Boltzmann equation in r²SCAN+rVV10 gives BeLiP in #186 (temperature: 300, grain: 20) a r2SCAN BTE lattice thermal conductivity at 300 K, averaged over x, y and z of 12.19 W/m·K, a κ_lat along the lowest-conductivity axis (T = 300 K, BTE, r²SCAN) of 11.73 W/m·K, a κph anisotropy ratio (max/min, 300 K, r2SCAN-BTE) of 1.06, a mean relative spectral width of the phonon modes at 300 K from Boltzmann transport theory at the r²SCAN level of 1.44 %, a relative coherence contribution to the lattice thermal conductivity at 300 K (BTE, r2SCAN) of 2.24 % and an average κ_lat (r2SCAN+vdW, 300 K, grain size 20 nm) of 6.1 W/m·K.
Boltzmann equation in r²SCAN+rVV10 gives NaGaSb4 in Pnma (temperature: 300) a r2SCAN BTE lattice thermal conductivity at 300 K, averaged over x, y and z of 0.79 W/m·K, a κ_lat along the lowest-conductivity axis (T = 300 K, BTE, r²SCAN) of 0.41 W/m·K, a κph anisotropy ratio (max/min, 300 K, r2SCAN-BTE) of 3.69, a mean relative spectral width of the phonon modes at 300 K from Boltzmann transport theory at the r²SCAN level of 3.98 % and a relative coherence contribution to the lattice thermal conductivity at 300 K (BTE, r2SCAN) of 14.33 %.
Boltzmann equation in r²SCAN gives PdVB5P6O26 in P2 (temperature: 300) a r2SCAN BTE lattice thermal conductivity at 300 K, averaged over x, y and z of 11.55 W/m·K, a lattice thermal conductivity along the least conductive direction at 300 K (r2SCAN) of 4.01 W/m·K, a κL,max/κL,min (r2SCAN, 300 K) of 4, a mean relative phonon linewidth at 300 K (r2SCAN) of 0.9 % and a relative coherence contribution to the lattice thermal conductivity at 300 K (BTE, r2SCAN) of 5.46 %.
Boltzmann equation in r²SCAN gives HfSiO4 in I41/amd (temperature: 300) a r2SCAN BTE lattice thermal conductivity at 300 K, averaged over x, y and z of 20.27 W/m·K, a κ_lat along the lowest-conductivity axis (T = 300 K, BTE, r²SCAN) of 19.29 W/m·K, a κph anisotropy ratio (max/min, 300 K, r2SCAN-BTE) of 1.15, a mean relative spectral width of the phonon modes at 300 K from Boltzmann transport theory at the r²SCAN level of 1.00 % and a relative coherence contribution to the lattice thermal conductivity at 300 K (BTE, r2SCAN) of 1.60 %. When it is measured, the thermal conductivity is 13.3 W/(m K) (polycrystal, 97.6% dense, 303 K, laser flash and hot disk).